Calculated properties

formula; symmetry; system; method; remark; result; observed
YRh₃C; Pm-3m; uniaxially strained by -1.5% along [111]; DFT-PBE; without LO-TO splitting; highest-frequency Γ mode without LO–TO splitting 339 1/cm; -
WSeTe; -; sheet, +2% uniaxial strain in its plane, at right angles to a shortest lattice vector; Stillinger-Weber (force field); -; "E(ε) − E(0) 4.264 meV/atom; uniaxial stress (tension positive) 2.010 N/m"; -
C14 Laves phase ThMn₂; -; -; DFT (r2SCAN); -; net spin moment 2.1 μ_B/atom; -
anti-CdCl2-type Cs₂O; R-3m; -; DFT (r2SCAN); -; atomic volume 34 Å³/atom; volume = 33.10 Å³/atom (diffraction)
In₄SeS₃; P3m1; -; optB88-vdW; -; m_h* (harmonic average over directions) 0.193 mₑ; -
WS₂; P6₃/mmc; +1.5% (0001) biaxial strain; PBE+D3(BJ); -; "lowest zone-centre optic mode frequency (negative when imaginary) 29.31 1/cm; average electronic part of the relative permittivity 11.79; mean long-wavelength refractive index 3.433"; "unstrained WS2 (3R, R3m): electronic permittivity = 19 (in the basal plane, 298 K, derived from reflectance at 0.83 um); unstrained WS2 (P63/mmc): refractive index = 3.75 (at 1550 nm, in the basal plane, spectroscopic ellipsometry)"
In₆Ga₂Te₇S; Amm2; at 3 GPa; TPSS; -; atomic volume 27 Å³/atom; -
Li₂AsPS₆; Cm; (100) plane strained biaxially by +3%, remaining dimensions unchanged; DFT-PBE; -; "m_h* (harmonic average over directions) 1.087 mₑ; E(ε) − E(0) 2.760 meV/atom; mean biaxial stress (tension positive) 0.589 GPa"; -
FeCoO₂; P3m1; uniaxially strained by -0.75% along [0001]; MACE-MPA-0 (machine-learned potential); -; "E(ε) − E(0) 0.419 meV/atom; uniaxial stress (tension positive) -1.663 GPa"; -
AgSbF₂Br₂; P4mm; -0.5% (001) biaxial strain; PBE+D3(BJ); -; atomic volume 21 Å³/atom; -
ZrTe2; P-3m1; +1% biaxial strain in the (0001) plane; PBE+D3(BJ); -; "D(E) averaged from about 0.2 eV below to about 0.2 eV above E_F 0.322 states/eV per atom; ⟨v_F⟩ 5.142 10⁵ m/s; E(ε) − E(0) 1.253 meV/atom; mean biaxial stress (tension positive) 0.844 GPa"; -
TaSi; Cmmm; -; DFT (r2SCAN); -; atomic volume 16 Å³/atom; -
GeHf₂O₆; C222; -; MACE-MPA-0 (machine-learned potential); -; atomic volume 22 Å³/atom; -
TiWGa₆; C2/m; -; DFT-PBE; -; D(E) averaged from about 0.2 eV below to about 0.2 eV above E_F 0.280 states/eV per atom; -
CuAl2-type AgIn₂; -; +2.4% (100) biaxial strain; DFT-PBEsol; -; theoretical VBM–CBM gap 0.0 eV; unstrained AgIn2 (C16, I4/mcm): band gap = 0 eV (a metal, no gap)
Mn₃Sb; Pm-3m; -; SevenNet-l3i5 (machine-learned potential); -; "Hill-averaged shear modulus G_H 89.26 GPa; aggregate Young's modulus Y (VRH) 231.4 GPa; elastic stiffness coefficient c11 286.3 GPa; elastic stiffness coefficient c12 140.5 GPa; elastic stiffness coefficient c44 102.2 GPa; Poisson's ratio from the Hill-averaged bulk and shear moduli 0.296"; -